Calculated properties

| formula | space group | system | functional | remark | result | experiment |
|---|---|---|---|---|---|---|
| trigonal nickel disulfide | P-3m1, no. 164 | - | DFT (LDA) | - | density of states within about 0.2 eV of the Fermi level 0.435 states/eV per atom; mean Fermi velocity 4.005 10⁵ m/s | - |
| HfFeIrIn | F-43m | +2.4% biaxial strain in the (110) plane | DFT-PBEsol | - | volume 16.1 Å³/atom | - |
| MgTlO6I | P312 | - | DFT-PBEsol | - | mean electron mass 0.19 m_e | - |
| Mg2CdHgSe4 | Pm | +1.5% biaxial strain in the (100) plane, other dimensions held | DFT-r2SCAN | - | theoretical smallest direct gap 1.230 eV | - |
| rhombohedral Cd3Ba3SbAs2H3 | R3, no. 146 | - | DFT-HSE06 | - | volume 24.2 Å³/atom | - |
| rhombohedral BiAsSe3 | R3m, no. 160 | - | r2SCAN+D3(BJ) | - | energy of formation -0.23 eV/atom | - |
| orthorhombic Ag3MnCa2Ge4 | C222, no. 21 | - | DFT-HSE06 | - | theoretical band gap 0.00 eV | - |
| tetragonal CdRb2F4 | I4/mmm, no. 139 | (001) in-plane biaxial strain of -0.8% | MGGAC | - | theoretical band gap 5.07 eV | - |
| orthorhombic MoVTi2Si4 | Pmm2, no. 25 | - | DFT-r2SCAN | - | density 5.152 g/cm³; mean distance to the nearest neighbour 2.567 Å; lattice constant a 2.937 Å; lattice constant b 7.989 Å; lattice constant c 4.877 Å; mean distance from the V site to its 12 nearest neighbours 2.707 Å | - |
| orthorhombic potassium cuprate(III) | Cmcm, no. 63 | - | DFT-r2SCAN | - | theoretical smallest direct gap 1.675 eV | - |
| CaZrHf2O7 | C2 | - | DSH | - | theoretical smallest direct gap 7.803 eV | - |
| monoclinic Au2K3CsP2 | Pm, no. 6 | - | DFT-PBEsol | doubtful | static permittivity 14.3 | - |
| rhombohedral Ir4Sb4Se3S | R3, no. 146 | - | DFT-HSE06 | - | theoretical band gap 1.98 eV | - |
| tetragonal HfCa4Ba2O8 | I4/mmm, no. 139 | - | HLE17 | doubtful | hole mass (harmonic mean over directions) 0.957 m_e | - |
| cubic AlCu2Ti | Fm-3m, no. 225 | uniaxial strain ε = -1.5% along [110] | DFT-r2SCAN | without LO-TO splitting | top optical phonon 311 cm-1 | - |
| cubic zirconium trialuminide | - | pressure: 12 GPa | DFT-PBEsol | - | volume 15.4 Å³/atom | ZrAl3 (I4/mmm) at ambient pressure: volume 17.28 Å³/atom (diffraction) |